Computed values

tetragonal ordered SnAs0.8P0.2 in I4/mmm, (001)-oriented surface, film thickness 14.2 Å | r2SCAN | theoretical E_gap: 0.00 eV
orthorhombic ordered Ti4Al2.5Ga0.5 in Immm | HSE06 | theoretical E_gap: 0.00 eV
monoclinic TiMoSi4 in C2/m, (001)-oriented surface, film thickness 14.1 Å | HSE06 | theoretical E_gap: 0.00 eV
monoclinic Sb2SeTe2 in P2/m | HSE06+D3 | theoretical E_gap: 0.48 eV; vs lab value: Sb2SeTe2 (R-3m): band gap 0.34 eV (296 K, optical transmission)
cubic HfNiSi in F-43m | PBEsol | theoretical E_gap: 0.71 eV
orthorhombic Cu2In in Cmcm | HSE06 | theoretical E_gap: 0.00 eV
orthorhombic YFBr2 in Immm, sheet, 4 layers thick | r2SCAN+D3(BJ) | theoretical E_gap: 4.09 eV
tetragonal Hf4NbN5 in I4/m, (001)-oriented surface, film thickness 9.0 Å | PBEsol | theoretical E_gap: 0.00 eV
tetragonal BeAg2SnS4 in I-4, (100)-oriented surface, film thickness 11.3 Å | r2SCAN | theoretical E_gap: 1.72 eV
monoclinic LaY5C3Se3 in Cm | HSEsol | theoretical E_gap: 0.39 eV
monoclinic Pd5Te in C2/m, (110)-oriented surface, film thickness 9.2 Å | HSE06 | theoretical E_gap: 0.00 eV; vs lab value: bulk Pd5Te (phase not stated): band gap 0 eV (a metal, no gap)
trigonal Mg6Pd2Zn in P-3m1, (11-20)-oriented surface, film thickness 9.2 Å | r2SCAN+SOC | theoretical E_gap: 0.00 eV